r²SCAN+rVV10 predicts that Pd2NiIn (P4/mmm, tetragonal) has an E_form of -0.32 eV per atom.
hybrid DFT (HSE06) predicts that sodium hydrogen selenide (P21/m, monoclinic) (sheared by +2.25% between the [001] and [010] axes) has a calculated energy gap of 3.48 eV.
DFT-PBEsol gives γ-MnS (P63mc) (at 4.5 GPa) (remark: not the ground state) a N(E) within ~0.2 eV of E_F of 0.805 states/eV per atom, an avg. Fermi velocity v_F of 2.397 10⁵ m/s, a spin polarization P close to the Fermi level of -38.51 %, a highest spin moment of any atom of 4.027 Bohr magnetons, a magnetocrystalline anisotropy energy (MAE, easy axis positive) of 0.001 meV atom⁻¹ and a uniaxial magnetocrystalline anisotropy constant K_u (positive for easy axis) of 0.006 MJ/m³. In the lab, MnS (wurtzite, P63mc) at ambient pressure shows an ordered moment of 5 μB (for Mn).
DFT-PBEsol predicts that Ni4InSn2Sb (Pmm2, orthorhombic) has a volume of 16.0 Å³ per atom.
DFT (r2SCAN) predicts that Y2C3N6 (R-3c, rhombohedral) (+3.6% biaxial strain parallel to (0001)) has a volume of 17.1 Å³ per atom.
r²SCAN+D3(BJ) predicts that C8H10N2O6 (P1, triclinic) (under uniaxial strain of +2.4% in the [100] direction) has an a of 4.946 Å, a b-axis lattice constant of 5.262 Å, a c-axis length of 9.392 Å, a theoretical density of 1.630 g cm⁻³, a nearest-neighbor distance averaged over all atoms of 1.101 Å and a shortest H–neighbor distance in the first coordination shell of 0.978 Å. Experiment gives C8H10N2O6 (P1) a = 4.918, b = 5.49, c = 9.532 Å (293 K, X-ray diffraction, on the paper's own axes).
PET-OMat-S (machine-learned potential) gives TiNbSb (Pnma, orthorhombic) a volume of 19.5 Å³ per atom.
RPA@r²SCAN predicts that AlSbSe4 (P2/m, monoclinic) (remark: doubtful: it includes the strain energy of another functional's geometry) has an E_form of -0.46 eV per atom.
GFN1-xTB (tight binding) predicts that Bi3SbSeTe5 (Pm, monoclinic) has a volume of 29.3 Å³ per atom.
DFT (r2SCAN) gives copper germanide (Pm-3m, cubic) a volume of 12.4 Å³ per atom.
WC predicts that Pt2RhCoAl4 (Cmmm) has a N(E) within ~0.2 eV of E_F of 0.321 states/eV per atom.
DFT (r2SCAN) gives Ca3NbFe2S9 (P-3m1, trigonal) a calculated energy gap of 0.00 eV.
hybrid DFT (HSE06) predicts that Ta4Pt5Pd (P4/mmm, tetragonal) has a volume of 15.9 Å³ per atom.
DFT-PBEsol gives ZnCd5S2Te4 (P3m1, trigonal) a softest optical mode frequency at q = 0 (negative if unstable) of 17.99 1/cm.
rVV10 gives uranium nitride bromide (P4/nmm, tetragonal) a magnetization M of 0.67 Bohr magnetons per atom.
PBEsol+U gives Gd2B3C2 (Cmmm, orthorhombic) (under uniaxial strain of +1.5% in the [001] direction) a magnetization M of 2.06 Bohr magnetons per atom.